DFT results

D023 ZrAl3 [I4/mmm], (100) surface, 6.0 Å film | r2SCAN | work function 4.39 eV; vs measured: ZrAl3 (phase not stated): work function 3.31 eV (1400 K, approximate)
(110)-oriented cubic TaNiSi surface [F-43m, no. 216], 6.0 Å film | PBEsol | calculated band gap 0.00 eV
trigonal Co3ZnSi5 [P3m1, no. 156] | PBE | density of states within about 0.2 eV of the Fermi level 0.491 states/eV per atom | shear modulus (Hill average) 39.22 GPa | Young's modulus (Hill average) 108.4 GPa | elastic constant C11 206.1 GPa | elastic constant C12 127.4 GPa | elastic constant C13 132.8 GPa
trigonal ordered Cd0.5Zn0.5O [P3m1, no. 156] | PBEsol0 | calculated band gap 2.08 eV
monoclinic ordered Hf0.75Ti0.25Se2 [C2/m, no. 12], atomically thin sheet, 2 layers | PBE+D3(BJ) | cleavage energy 0.51 J/m2
rhombohedral CdCl2 [R-3m, no. 166] | r2SCAN+D3(BJ) | calculated band gap 4.11 eV; vs measured: band gap 6.4 eV (single crystal, near-normal-incidence reflectance)
orthorhombic Ni2InSb [Pmn2_1, no. 31] | PBEsol | volume 16.1 Å³/atom
Hf2S [Cmcm], Br substituting for S, under -0.75% of biaxial strain in the (11-20) plane, 1 in 8 | PBE | density of states within about 0.4 eV of the Fermi level 0.475 states/eV per atom
(11-20)-oriented trigonal TiAlN2 surface [P3m1, no. 156], 7.9 Å film | PBEsol | mean distance to the nearest neighbour 1.872 Å | distance between the film's outermost nuclei 6.457 Å | shortest distance between two atoms 1.807 Å
rhombohedral ScLa2FeO6 [R-3, no. 148] | PBEsol (remark: not the ground state; doubtful) | volume 12.5 Å³/atom
monoclinic W3VO8 [Cm, no. 8] | PBEsol | density of states within about 0.4 eV of the Fermi level 0.336 states/eV per atom
trigonal ZrSSe [P3m1, no. 156], atomically thin sheet, 1 layer | PBE+D3(BJ) | electron affinity 5.14 eV